compound	space group	system	functional	result	measured
Hg₂Zn₃S₂Te₃	No. 160	-	GGA-PBEsol	minimum optical phonon frequency ω_min at the Γ point (imaginary modes negative) 17.20 cm-1	-
V₃FeAl₂C₂	No. 156	+1% (0001) biaxial strain	PET-OMat-S (machine-learned potential)	V/N 12 Å³/atom	-
N	No. 20	pressure: 0.5 GPa	r²SCAN+D3(BJ)	V/N 18 Å³/atom	-
2H delafossite YCuO₂	-	-	HSE06 hybrid DFT	unit-cell parameter a 3.522 Å; lattice parameter c 11.41 Å; D_calc 4.999 g/cm3; mean NN distance 1.938 Å; smallest first-neighbour distance of copper 1.825 Å; longest center-to-vertex distance in the Cu coordination polyhedron 1.825 Å	a = 3.522, c = 11.42 Å (powder)
CsCl-type InSe	-	-	r2SCAN meta-GGA	V/N 23 Å³/atom	-
CsCoS₂	No. 160	-	HSE06 hybrid DFT	minimum optical phonon frequency ω_min at the Γ point (imaginary modes negative) 73.76 cm-1	-
BaHgZn₂	No. 160	-	GGA-PBEsol	V/N 26 Å³/atom	-
B₅H₉	No. 107	-	optB88-vdW	electron band mass 0.98 m_0	-
TiTa₃	No. 225	-	SevenNet-l3i5 (machine-learned potential)	V/N 18 Å³/atom	-
γ′-TaCo₃	-	+3% strain along the [111] axis, no transverse cell relaxation	GGA-PBEsol	DOS near E_F (about ±0.2 eV) 1.062 states/eV per atom; mean Fermi velocity ⟨v_F⟩ 2.395 10⁵ m/s; strain energy E_s 15.83 meV atom⁻¹; stress along the uniaxial loading direction (positive for tension) 14.24 GPa	-
AlSCl	No. 11	-	rev-vdW-DF2	V/N 24 Å³/atom	-
Ta3W2	C2/m	-	GGA-PBEsol	V/N 17 Å³/atom	-